First-principles data

TiTaC2 (space group R-3m), neutral N interstitial, 28-atom cell | DFT-PBEsol | density of states within about 0.4 eV of the Fermi energy 0.278 states/eV per atom
ScAlP<sub>2</sub> (11-20) (space group P3m1, trigonal), d<sub>slab</sub> = 4.0 Å | PET-OMat-S (machine-learned potential) | surface energy γ 0.7 J/m²
ordered Mg<sub>0.25</sub>Zn<sub>0.75</sub>O (space group Pm, monoclinic) | DFT (r2SCAN) | atomic volume 12 Å^3/atom
Ga4AsPSb2 (space group Pm), neutral P-on-Ga antisite (site 1 of 4), 32-atom cell | r2SCAN+D4 | theoretical HOMO-LUMO gap 0.000 eV
ordered Sn<sub>0.25</sub>Si<sub>0.25</sub>Ge<sub>0.5</sub> (11-20) (space group R3m, rhombohedral), 4.1 Å film with H-terminated surfaces | WC | theoretical VBM–CBM gap 1.9 eV
Ca<sub>2</sub>TiMnO<sub>6</sub> (space group P4/mmm, tetragonal) | DFT-PBEsol | mass per unit volume 4.296 g/cm3 | average nearest-neighbor distance ⟨d<sub>NN</sub>⟩ 2.028 angstrom | a 5.327 angstrom | lattice parameter c 3.800 angstrom | average distance d<sub>avg</sub> from Ca to the 12 nearest atoms 2.671 angstrom
Cd3HgTe4 (space group Pm) | PBE0@PBE | theoretical largest eigenvalue gap in the neighborhood of the Fermi level 1.843 eV | theoretical HOMO-LUMO gap 1.843 eV [experimental value: Cd0.75Hg0.25Te (alloy, F-43m): optical gap = 1.15 eV (film, electrodeposited as x = 0.72, annealed at 300 C with Hg loss, optical absorption)]
ordered GeS<sub>0.5</sub>Se<sub>0.5</sub> (space group P2<sub>1</sub>/m, monoclinic), sheet, 2-layer slab | DFT-PBEsol | ionisation energy 4.9 eV [experimental value: GeS0.5Se0.5 (alloy, Pnma): ionisation energy = 5.6 eV (XPS)]
PtCu<sub>6</sub> (100) (space group C2/m, monoclinic), d<sub>slab</sub> = 4.3 Å | DFT-PBE | average nearest-neighbor distance ⟨d<sub>NN</sub>⟩ 2.509 angstrom | slab thickness d between the centres of the outermost atoms 3.474 angstrom | min. internuclear distance 2.483 angstrom
Y<sub>2</sub>TaNbO<sub>8</sub> (space group C2, monoclinic), P incorporated on the O sublattice (P<sub>O</sub>) (site 4 of 4), 1 in every 16 substituted | HSE06@PBE | theoretical HOMO-LUMO gap 1.232 eV | cell spin magnetic moment 1 μB | max. atomic spin moment m<sub>s</sub> 0.259 μB
Ga<sub>5</sub>AlP<sub>6</sub> (space group Pm, monoclinic) | PET-OMat-S (machine-learned potential) | atomic volume 21 Å^3/atom
RuNiSi<sub>2</sub> (001) (space group P2<sub>1</sub>, monoclinic), d<sub>slab</sub> = 9.1 Å | DFT-PBE | workfunction 4.4 eV
Cs<sub>4</sub>PF (100) (space group Pmn2<sub>1</sub>, orthorhombic), d<sub>slab</sub> = 5.7 Å | DFT-PBEsol | average nearest-neighbor distance ⟨d<sub>NN</sub>⟩ 2.856 angstrom | slab thickness d between the centres of the outermost atoms 4.128 angstrom | min. internuclear distance 2.672 angstrom
Ga<sub>2</sub>NP (11-20) (space group P3m1, trigonal), d<sub>slab</sub> = 3.5 Å | DFT-PBEsol | ionisation energy 5.5 eV
LiC<sub>6</sub> (10-10) (space group P6/mmm, hexagonal), d<sub>slab</sub> = 3.7 Å | DFT-PBE | average nearest-neighbor distance ⟨d<sub>NN</sub>⟩ 1.474 angstrom | slab thickness d between the centres of the outermost atoms 2.358 angstrom | min. internuclear distance 1.291 angstrom
Mo (space group Im-3m), (001) surface, 9.4 Å film | DFT-PBE (remark: doubtful: it includes the strain energy of another functional's geometry) | surface energy γ 3.2 J/m² [experimental value: Mo (Im-3m): mean surface energy = 1.96 J/m² (solid at melting point)]
InAlPSb (space group P3m1, trigonal) | PET-OMat-S (machine-learned potential) | shear modulus (VRH average) 21.01 GPa | Young's modulus E in the Hill approximation 55.05 GPa | elastic constant C<sub>11</sub> 70.96 GPa | elastic constant C<sub>12</sub> 31.32 GPa | elastic constant C<sub>13</sub> 33.95 GPa | elastic constant C<sub>33</sub> 101.5 GPa
TiWO4 (space group P-421m), (001) surface, 11.6 Å film | DFT (LDA) | electronic density of states at the Fermi level N(E<sub>F</sub>) 0.463 states/eV per atom
YSc<sub>3</sub>In<sub>2</sub>P<sub>6</sub> (space group C2/m, monoclinic) | DFT-PBEsol | mass per unit volume 4.471 g/cm3 | average nearest-neighbor distance ⟨d<sub>NN</sub>⟩ 2.665 angstrom | a 12.14 angstrom | unit-cell parameter b 5.407 angstrom | lattice parameter c 7.662 angstrom | β angle of the conventional unit cell 109.2 °
TaNbWSe<sub>2</sub>S<sub>4</sub> (space group Cm, monoclinic) | r2SCAN+D3(BJ)-ATM (remark: doubtful: the average over energy may be far from the value at the Fermi level itself, and can even change the other way) | density of states within about 0.4 eV of the Fermi energy 0.345 states/eV per atom
SrAuBi (space group P63/mmc), (11-20) surface, 7.3 Å film | DFT-PBE | surface energy γ 0.6 J/m²
Bi2O2ClBr (space group P21/m), sheet, 1 layer | PBE+D3(BJ) | formation enthalpy -1.3 eV per atom
Hf<sub>2</sub>Ti<sub>2</sub>CN<sub>3</sub> (space group Pmm2, orthorhombic), neutral Hf vacancy (V<sub>Hf</sub>) (site 1 of 2), supercell size: 32 atoms | DFT-PBE | average outward displacement of the defect's nearest neighbors 0.060 angstrom | largest host-atom relaxation distance 0.155 angstrom
TiRuO<sub>4</sub> (110) (space group I4<sub>1</sub>md, tetragonal), d<sub>slab</sub> = 9.3 Å | DFT-PBEsol | surface energy γ 1.3 J/m²
TaNb2Ru9 (space group P-3m1) | DFT-PBEsol | formation enthalpy -0.1 eV per atom
TiNbGeSi<sub>3</sub> (100) (space group C2, monoclinic), d<sub>slab</sub> = 8.4 Å | DFT (r2SCAN) (remark: doubtful: it includes the strain energy of another functional's geometry) | surface energy γ 1.9 J/m²
roquesite (CuInS<sub>2</sub>), (110) face, d<sub>slab</sub> = 9.7 Å | DFT-PBEsol | ionisation energy 5.1 eV [experimental value: CuInS2 (I-42d): ionisation energy = 5.05 eV]
Ta<sub>2</sub>WMo<sub>2</sub> (100) (space group C2/m, monoclinic), d<sub>slab</sub> = 13.0 Å | DFT (r2SCAN) | workfunction 4.0 eV
Lu<sub>2</sub>VAsO<sub>8</sub> (space group I-4m2, tetragonal) | DFT-PBE | formation enthalpy -2.6 eV per atom
ordered PdGe<sub>0.5</sub>Si<sub>0.5</sub> (space group Pmn2<sub>1</sub>, orthorhombic) | WC | density of states within about 0.2 eV of the Fermi energy 0.244 states/eV per atom
NaMnFeAs2 (space group Cmme) | DFT-PBE | net magnetic moment μ 0.7 μB per atom
YBiSSe2 (space group R3m), sheet, 1 layer | PBE+D3(BJ) | cleavage energy 0.4 J/m²